Calculated properties

Crystal, Symmetry, System, Method, Remark, Result, lab value
MnSe, P63/mmc, -, DFT (PBEsol), not the ground state, lattice parameter along the a axis 3.771 Å; c lattice constant 5.703 Å; density ρ 6.333 g/cm³; mean nearest-neighbor separation 2.602 Å; shortest Se–neighbor distance in the first coordination shell 2.602 Å; d_max from Se to its first coordination shell 2.602 Å, "a = 3.87, c = 6.3 Å (NiAs type, powder, 4.2 K, neutron diffraction); MnSe (Fm-3m): density 5.55 g/cm³ (288 K)"
cinnabar-type HgSe, -, -, r2SCAN meta-GGA, -, c33 39.17 GPa; c44 15.31 GPa; ν_H 0.229; longitudinal acoustic velocity (polycrystalline average) 1.910 km/s; S-wave velocity of the polycrystalline material 1.132 km/s; elastic Debye temperature θ_D 123.2 K, "HgSe (F-43m): Poisson's ratio 0.361 (isotropic average of measured elastic constants), Debye temperature 151 K"
GeO4Ti, Cmmm, -, DFT-LDA, -, calculated electronic band gap 1.10 eV, -
MgCdTe2, P-4m2, -0.8% uniaxial strain along [001], DFT (PBE), without LO-TO splitting, top zone-centre optical mode 246 cm-1, -
O6Si2Zr, C222, "(001) biaxial strain, ε = +2.4%", HSE06@PBE, -, calculated smallest valence-to-conduction band gap at the same k-point 6.982 eV, -
D022 Al3Ti, -, under 4.5 GPa pressure, r2SCAN meta-GGA, -, density of states N(E) averaged over approximately E_F ± 0.2 eV 0.387 states/eV per atom; mean carrier speed at the Fermi energy 5.122 10⁵ m/s, -
Al3As3Ga2P2, Imm2, -, revTPSS, doubtful, electron band mass 0.33 m_e, -
NbW3, Fm-3m, -, DFT (PBE), -, c44 102.7 GPa; ν_H 0.311; longitudinal acoustic velocity (polycrystalline average) 5.151 km/s; S-wave velocity of the polycrystalline material 2.699 km/s; elastic Debye temperature θ_D 352.5 K, -